DFT results

Q: What does SevenNet-0 (machine-learned potential) give for Ba1 F1 Sc1 Si1 (space group P4/nmm)?
A: The G_Hill is 20.18 GPa, the E_VRH is 52.92 GPa, the elastic stiffness c11 is 64.65 GPa, the elastic stiffness c12 is 36.62 GPa, the elastic stiffness c13 is 39.28 GPa and the elastic stiffness c33 is 61.10 GPa.

Task: estimate the rev-vdW-DF2 result for WSe3 (tungsten triselenide) (space group Pm-3m).
Answer: mass density 5.848 g cm⁻³, average nearest-neighbor distance 2.463 Å, a 4.925 Å and shortest interatomic distance involving W 2.463 Å

Task: estimate the DFT (LDA) result for CF4 (tetrafluoromethane) (space group Fdd2) (remark: doubtful: it includes the strain energy of another functional's geometry).
Answer: ΔHf -2.1 eV per atom

Q: What does DFT-PBEsol give for CuBC4N4 (copper(I) tetracyanoborate) (space group P-43m)?
A: The theoretical bandgap energy is 3.3 eV.

Task: estimate the DFT-HSE06 result for Pb3Si3N8 (space group P-6) (+1.6% biaxial strain in the (0001) plane, other dimensions held).
Answer: theoretical Eg^dir 1.115 eV, elastic strain energy 5.582 meV per atom and average in-plane stress (σxx + σyy)/2 (tensile > 0) 4.232 GPa

Q: What does WC give for Bi1 Br6 Cd1 Rb1 (space group P312) (on the lattice of CsCdBiBr6) (remark: doubtful: it relaxed to a cell whose proportions differ from the given one's by over 8%)?
A: The G_Hill is 4.53 GPa and the elastic stiffness c44 is 4.48 GPa.

Task: estimate the DFT (LDA) result for HfO2 (hafnium dioxide) (space group Pca2_1) (remark: doubtful: it includes the strain energy of another functional's geometry).
Answer: ΔHf -4.0 eV per atom
In the lab, HfO2 (monoclinic, P21/c) shows a formation enthalpy of -1113 kJ/mol (298 K).

Task: estimate the r²SCAN+rVV10 result for Cl2 O2 Pb2 Zn1 (space group C2/m) (on the lattice of Sn2ZnO2Cl2).
Answer: theoretical bandgap energy 3.0 eV

Task: estimate the PET-OMat-S (machine-learned potential) result for 9R-zinc(II) sulfide.
Answer: G_Hill 34.99 GPa, E_VRH 90.30 GPa, elastic stiffness c11 122.0 GPa, elastic stiffness c12 52.97 GPa, elastic stiffness c13 39.91 GPa and elastic stiffness c33 136.9 GPa
Experiment gives ZnS (F-43m) a shear modulus of 30.9 GPa (isotropic average of measured elastic constants) and a Young's modulus of 74.5 GPa (Cleartran).

Q: What does DFT-r2SCAN give for SrPb4Se4S (space group Immm) (-1% biaxial strain in the (100) plane)?
A: The atomic volume is 29 A^3/atom.

Q: What does DFT-r2SCAN give for Cs2 Ni1 Rh2 S4 (space group Cmcm)?
A: The atomic volume is 26 A^3/atom.

Q: What does MS-PBEl give for Ni2 W1 (space group I4/mmm) (on the lattice of NbNi2)?
A: The density of states within about 0.2 eV of the Fermi energy is 0.566 states/eV per atom and the mean Fermi velocity ⟨vF⟩ is 1.783 10⁵ m/s.

Q: What does r²SCAN+D3(BJ) give for C2F4 (tetrafluoroethene) (space group P2_1/c) (at 2 GPa)?
A: The atomic volume is 11 A^3/atom.

Q: What does BEEF-vdW give for Ag2 La1 Y3 (space group P4/mmm)?
A: The density of states within about 0.2 eV of the Fermi energy is 1.283 states/eV per atom.

Task: estimate the DFT-r2SCAN result for Ge1 Hf1 N2 O1 (space group I4mm).
Answer: theoretical bandgap energy 0.4 eV

Task: estimate the DFT-PBEsol result for In2 N5 Sc2 Y1 (space group R3m) (+1.5% uniaxial strain along [0001]).
Answer: mh* (harmonic average over directions) 0.411 m0, elastic strain energy 2.561 meV per atom and uniaxial normal stress (compression negative) 4.635 GPa